PtCo₂Si₆ (space group P3̄m1), constrained to the Co₂NiSi₆ lattice; rSCAN; density of states within about 0.2 eV of the Fermi level: 0.199 states/eV per atom
SnTiS₃Se (space group P3m1); DFT-LDA; volume: 20.3 Å³/atom
wurtzite GaN (space group P63mc), -2% biaxial strain in the (0001) plane; AM05; volume: 11.2 Å³/atom [expt.: unstrained GaN (P63mc): volume = 11.52 Å³/atom (diffraction)]
FeCsS₂ (space group Immm), biaxially strained by -3% in the (001) plane; SevenNet-0 (machine-learned potential); energy relative to the unstrained cell: 6.232 meV/atom; mean in-plane stress, positive in tension: -1.182 GPa
AlGa₃N₂P₂ (space group Cm), under uniaxial strain of -0.8% in the [010] direction; r2SCAN meta-GGA (remark: doubtful: the gap is so narrow that the bands may be crossed or inverted); computed smallest direct gap: 0.168 eV
AlGaN2 (space group P3m1); DFT (PBE); elastic constant C33: 368.6 GPa; elastic constant C44: 96.92 GPa; Poisson's ratio (Hill average): 0.246; Vickers hardness (empirical estimate): 16.93 GPa; longitudinal speed of sound in a polycrystal: 8.486 km/s; transverse speed of sound in a polycrystal: 4.924 km/s
B1 InN; DFT-LDA; bulk modulus: 189 GPa [expt.: bulk modulus = 170 GPa (rocksalt)]
VMoC₂ (space group Pmma), (010) biaxial strain, ε∥ = +1.5%, ε⊥ = 0; DFT (PBE); density of states within about 0.2 eV of the Fermi level: 0.639 states/eV per atom; energy relative to the unstrained cell: 10.78 meV/atom; mean in-plane stress, positive in tension: 11.28 GPa
ZrSnSi₂O₈ (space group Amm2), under 1.5 GPa; PET-OMat-S (machine-learned potential); volume: 11.5 Å³/atom
AgAu (space group Pm3̄m); DFT (PBE); density of states within about 0.2 eV of the Fermi level: 0.290 states/eV per atom; energy relative to the CuPt type structure: 27.34 meV/atom
PtCdSr₃O₆ (space group R3̄c); DFT (PBE); hole mass (harmonic mean over directions): 1.754 m_e
Au₇NaO₄ (space group C2/m); r2SCAN meta-GGA; volume: 17.9 Å³/atom
Sn₃GeO₈ (space group R3̄); mBJ; computed smallest direct gap: 2.662 eV
WNbTe₄, two-dimensional crystal, isotropic in-plane strain of -1.5%; DFT (PBE) (remark: without LO-TO splitting); highest zone-center phonon: 266 cm-1
Zn₄S₃Te (space group Cm), under 4 GPa; HSE06@PBE; computed band gap: 1.87 eV
Al4P2AsSb (space group Pmm2), -1.5% uniaxial strain along [001]; GFN1-xTB (tight binding); volume: 22.1 Å³/atom
SnSiC2 (space group P63mc); PBE+D3(BJ); volume: 13.3 Å³/atom
CsH₂SbO₄ (space group P2₁); MACE-MPA-0 (machine-learned potential); formation energy: -1.45 eV/atom
ReMo₂NbS₈ (space group P3m1), biaxially strained by -3% in the (0001) plane; r2SCAN+rVV10 (remark: doubtful); largest spin moment on one atom: 0.590 μB
MgCd5S3Se3 (space group P3m1); HSE06@PBE; computed band gap: 1.67 eV
Cu₂AgCo (space group C2/m), biaxially strained by +1% in the (001) plane; MACE-MPA-0 (machine-learned potential); energy relative to the unstrained cell: 1.377 meV/atom; mean in-plane stress, positive in tension: 1.618 GPa
Hg₃SSeTe (space group P3m1); Stillinger-Weber (force field); volume: 28.7 Å³/atom
SnZrS₂Se₂ (space group Pm); DFT-LDA; bulk modulus: 34 GPa
HfSi₅N₈ (space group Pm); GFN1-xTB (tight binding) (remark: doubtful); electron effective mass: 6.02 m_e
TiS₂ (space group P3̄m1), under uniaxial strain of +1.2% in the [11̄00] direction; PBE+D3(BJ); volume: 18.1 Å³/atom [expt.: unstrained TiS2 (P-3m1): volume = 18.96 Å³/atom (diffraction)]
PbTiSr₂O₆ (space group P4/mmm); r2SCAN meta-GGA (remark: doubtful: it includes the strain energy of another functional's geometry); formation energy: -2.62 eV/atom
H₄NF (space group P6₃mc), biaxially strained by -1% in the (0001) plane; DFT-LDA; strain normal to the (0001) plane: 1.341 %
AlScN₂ (space group R3̄m); DFT-LDA (remark: without LO-TO splitting); highest zone-center phonon: 698 cm-1
MoSi (space group P2₁3); DFT (PBE); computed band gap: 0.00 eV
Al₄SbP₃ (space group P4̄3m), under uniaxial strain of +1% in the [001] direction; GFN1-xTB (tight binding); volume: 22.2 Å³/atom
TiZrBa₂O₆ (space group P4/mmm), biaxially strained by +0.75% in the (001) plane; DFT (PBE); energy relative to the unstrained cell: 1.455 meV/atom; mean in-plane stress, positive in tension: 2.349 GPa
WMo3S4Te4 (space group Pm), +1% biaxial strain in the (001) plane; PBE+D3(BJ); volume: 20.9 Å³/atom